First-principles data

PBEsol+DMFT at 600 K, paramagnetic predicts that SnCrRb$_{2}$Cl$_{6}$ [I4/m] (double counting: following, kelvin: 600) has a max. long-lived local moment m$_{z}$ (DMFT, PM phase) of 3.9 μ_B and a largest equal-time local moment ⟨m_z²⟩^(1/2) from dynamical mean-field theory (DMFT) of 3.99 μ_B.
r2SCAN gives Hg2PdPtTe4 [P-3m1] a volume of 29.0 Å3/atom.
r2SCAN predicts that ZrSc$_{2}$BiO$_{4}$ [P4/mmm] has a formation enthalpy of -3.11 eV per atom.
r²SCAN+rVV10 gives TlC$_{8}$F [P3] (no spin) a mass density of 4.47 g/cm3 and a cohesion energy of 6.84 eV per atom.
r2SCAN predicts that MgIrZn2 [Fm-3m] has a magnetic moment of 0.00 Bohr magnetons per atom.
r²SCAN+U gives BaTm2NiO5 [Immm] (remark: 4f moments left out) a maximum local magnetic moment of 1.60 μ_B, a saturation magnetisation μ_0M_s of 0.00 T and a magnetic energy difference ΔE = E$_{other}$ − E$_{FM}$ (lowest-energy other order) of -60 meV per magnetic atom.
r2SCAN gives DyO$_{2}$H [P2$_{1}$/m] (remark: 4f moments left out) a magnetic moment of 0.00 Bohr magnetons per atom.
Measurements on MnCr2S4 (Fd-3m) find a volume of 18.45 Å³/atom (diffraction). r2SCAN predicts that manganese thiochromite [P6$_{3}$mc] has a volume of 18.0 Å3/atom.